Calculated properties

Crystal	Symmetry	Method	Result	lab value
chalcopyrite ZnGeAs2	I-42d	PET-OMAD-S (machine-learned potential)	elastic constant C44 47.27 GPa; Poisson's ratio (Hill average) 0.263; longitudinal speed of sound in a polycrystal 4.636 km/s; transverse speed of sound in a polycrystal 2.630 km/s; elastic Debye temperature 308.6 K	transverse speed of sound 2.73 km/s, Debye temperature 263 K (from elastic constants)
tetragonal HgZnSiSe₄	I4̄	PET-OMAD-S (machine-learned potential)	elastic constant C44 27.41 GPa	-
fluorite-type Al₂Cu	-	PBE	elastic constant C44 61.28 GPa; Poisson's ratio (Hill average) 0.262; longitudinal speed of sound in a polycrystal 6.437 km/s; transverse speed of sound in a polycrystal 3.657 km/s; elastic Debye temperature 478.4 K	Al2Cu (I4/mcm): Poisson's ratio 0.34, Debye temperature 402 K (single crystal, from elastic constants, pulse-echo-overlap elastic constants at 4.2 K)
tetragonal EuBaTi₂O₆	P4/mmm	MACE-MPA-0 (machine-learned potential)	elastic constant C44 90.96 GPa	-